Simulation summary

MoCrN₂ (space group Pmm2); vdW-DF-cx; cell volume per atom: 9 Å^3/atom
Fe₆V₂Ta₅ (space group R3̄m); PBE; cell volume per atom: 14 Å^3/atom
Mo₂WTaS₈ (space group Imm2); GFN1-xTB (tight binding); density of states N(E) averaged over approximately EF ± 0.4 eV: 0.285 states/eV per atom
Al₂Sc₂YN₅ (space group R3m), on the lattice of YSc2Ga2N5; r2SCAN; nearest-neighbor distance averaged over all atoms: 2.221 Å; mean distance between the aluminum site and the 6 closest atoms: 2.167 Å
GaSc₃O₆ (space group R3), at 12 GPa; PET-OMat-S (machine-learned potential); cell volume per atom: 11 Å^3/atom
BiRuHf (space group P6̄2m), at 2 GPa; PET-OMAD-S (machine-learned potential); cell volume per atom: 19 Å^3/atom
NbSTe (space group R3m); rev-vdW-DF2; density of states N(E) averaged over approximately EF ± 0.2 eV: 1.115 states/eV per atom; mean Fermi speed: 1.864 10⁵ m/s
ScGa2Al5N8 (space group P-42m); PET-MAD-S 1.6 (machine-learned potential); heat of formation: -1.4 eV/atom
NbW3Se6Te2 (space group Pm), +1.6% uniaxial strain along [010], other dimensions held; PBE+D3(BJ) (remark: doubtful); density of states N(E) averaged over approximately EF ± 0.4 eV: 0.274 states/eV per atom
TiSn2S6, sheet; PBEsol; CBM depth below vacuum: 5.9 eV
RuTaCN (space group P3m1); PBEsol; heat of formation: -0.2 eV/atom
Ta2Nb3N5 (space group P-6m2); PBE; compression modulus: 323 GPa
A15 GaMo₃ (space group Pm3̄n); r2SCAN; density of states N(E) averaged over approximately EF ± 0.2 eV: 0.443 states/eV per atom
TiNbSi₂ (space group P6̄m2); PBE; cell volume per atom: 16 Å^3/atom
beta-SrSi₂, +1.5% biaxial strain in the (001) plane, other dimensions held; PBEsol; nearest-neighbor distance averaged over all atoms: 2.617 Å; shortest bond length from Si to its first coordination sphere: 2.333 Å; maximum distance from Si to its first-shell neighbors: 2.491 Å
matlockite (PbFCl), -2.25% biaxial strain in the (001) plane; PBEsol (remark: without LO-TO splitting); highest-frequency Γ mode without LO–TO splitting: 291 1/cm
orthorhombic ZnSb; LDA; cell volume per atom: 23 Å^3/atom [expt.: volume = 24.41 Å³/atom (diffraction)]
PdLi₂Sb (space group F4̄3m); SCAN; calculated band gap: 0.0 eV
PbBi₂Ca (space group P4/mmm), +1% uniaxial strain along [100]; PBEsol; cell volume per atom: 30 Å^3/atom
PbHgTe2 (space group R-3m); MACE-MPA-0 (machine-learned potential); cell volume per atom: 32 Å^3/atom
Co₂RhNi (space group R3̄m); MACE-MPA-0 (machine-learned potential); heat of formation: 0.1 eV/atom
wurtzite CdO (space group P63mc), +2% biaxial strain in the (11-20) plane; PBEsol; cell volume per atom: 16 Å^3/atom [expt.: unstrained CdO (Fm-3m): volume = 12.95 Å³/atom (diffraction)]
ordered Si₀.₅Sn₀.₅ (space group P3m1); PBE; cell volume per atom: 28 Å^3/atom
BN (space group F-43m), at 3 GPa; PBE; calculated direct band gap: 8.816 eV [expt.: BN (hexagonal (h-BN), P63/mmc): smallest direct gap = 6.4 eV (film, 300 K, photocurrent spectroscopy)]